First-principles data

1. cubic Si5Ge3 (P-43m): LAK calculated width of the largest electronic gap close to E_F 1.079 eV, calculated HOMO-LUMO energy gap ΔE_HL 1.079 eV
2. Ge4Se3Te, Al-for-Ge substitution (next to 2 Se and 1 Te) in a sheet, site fraction 1/16: hybrid DFT (HSE06) (remark: doubtful: the k-mesh, or the interpolation on it, may be too coarse) calculated width of the largest electronic gap close to E_F 0.291 eV, net μ_spin per cell 1 μB, largest single-site spin moment (m_max) 0.155 μB
3. trigonal MoWSSe3 (P3m1), neutral Se-site vacancy (site 3 of 3), calculated in a cell of 24 atoms: HSEsol (remark: doubtful: the step to a band edge, which was taken from another method's bands, may not hold here) calculated width of the largest electronic gap close to E_F 1.082 eV, calculated HOMO-LUMO energy gap ΔE_HL 1.082 eV
4. monoclinic K4Na4AsPCl2 (Pm), Te-for-Cl substitution (site 2 of 2), site fraction 1/4: DFT (r2SCAN) calculated width of the largest electronic gap close to E_F 0.711 eV, calculated HOMO-LUMO energy gap ΔE_HL 0.000 eV
5. monoclinic HfO2, Y-for-Hf substitution, site fraction 1/8: PW91 calculated width of the largest electronic gap close to E_F 4.164 eV, calculated HOMO-LUMO energy gap ΔE_HL 0.000 eV; vs observed: undoped HfO2 (monoclinic, P21/c): band gap = 5.8 eV
6. zinc-blende ZnS (F-43m), Br substituting for S, 12.5% Br: DFT (LDA) calculated width of the largest electronic gap close to E_F 1.907 eV, calculated HOMO-LUMO energy gap ΔE_HL 0.000 eV; vs observed: undoped ZnS (sphalerite, F-43m): band gap = 3.6 eV
7. zinc-blende SiGe, neutral F interstitial, calculated in a cell of 32 atoms: hybrid DFT (HSE06) calculated width of the largest electronic gap close to E_F 0.643 eV, calculated HOMO-LUMO energy gap ΔE_HL 0.000 eV; vs observed: Si0.5Ge0.5 (alloy, amorphous): optical gap = 1.45 eV (film, hydrogenated a-Si,Ge:H, about 50 at.% Ge, glow discharge, Tauc plot)
8. rhombohedral MgCdZn2O4 (R3m), +0.75% biaxial strain in the (0001) plane, indexed on the ordered cell: mBJ calculated width of the largest electronic gap close to E_F 2.169 eV, calculated HOMO-LUMO energy gap ΔE_HL 2.169 eV
9. monoclinic YNbO4 (P21), neutral O-site vacancy (site 1 of 4), calculated in a cell of 24 atoms: HSE06@PBE calculated width of the largest electronic gap close to E_F 3.771 eV, calculated HOMO-LUMO energy gap ΔE_HL 0.547 eV; vs observed: undoped YNbO4 (monoclinic fergusonite, C2/c): band gap = 4.55 eV (powder, UV-vis diffuse reflectance)
10. ZrSn3S8 (R-3m), P substituting for S (next to 3 Sn), 1 in 16: LAK calculated width of the largest electronic gap close to E_F 0.723 eV, calculated HOMO-LUMO energy gap ΔE_HL 0.192 eV
11. matlockite (PbFCl) (P4/nmm): DFT (LDA) calculated width of the largest electronic gap close to E_F 3.148 eV, calculated HOMO-LUMO energy gap ΔE_HL 3.148 eV; vs observed: band gap = 5.2 eV (single crystal, reflection spectroscopy)
12. geikielite (MgTiO3) (R-3): DFT (r2SCAN) calculated width of the largest electronic gap close to E_F 4.024 eV, calculated HOMO-LUMO energy gap ΔE_HL 4.024 eV; vs observed: band gap = 3.7 eV (geikielite)
13. monoclinic Al7InP6As2 (C2), Ru-for-Al substitution (site 4 of 4), site fraction 1/14: B3LYP (remark: doubtful: the step to a band edge, which was taken from another method's bands, may not hold here) calculated width of the largest electronic gap close to E_F 0.371 eV, calculated HOMO-LUMO energy gap ΔE_HL 0.000 eV
14. MgBrI, Te-for-I substitution in a sheet, site fraction 1/12: hybrid DFT (HSE06) calculated width of the largest electronic gap close to E_F 3.188 eV, calculated HOMO-LUMO energy gap ΔE_HL 0.712 eV, net μ_spin per cell 1 μB, largest single-site spin moment (m_max) 0.393 μB
15. trigonal SbPbBiO6 (P312), neutral O-site vacancy, calculated in a cell of 27 atoms: PBE0@PBE calculated width of the largest electronic gap close to E_F 2.728 eV, calculated HOMO-LUMO energy gap ΔE_HL 2.728 eV
16. monoclinic Hf3ZrS5Se3 (Pm), neutral S-site vacancy (site 4 of 5), calculated in a cell of 36 atoms: PBE+D3(BJ) calculated width of the largest electronic gap close to E_F 0.724 eV, calculated HOMO-LUMO energy gap ΔE_HL 0.000 eV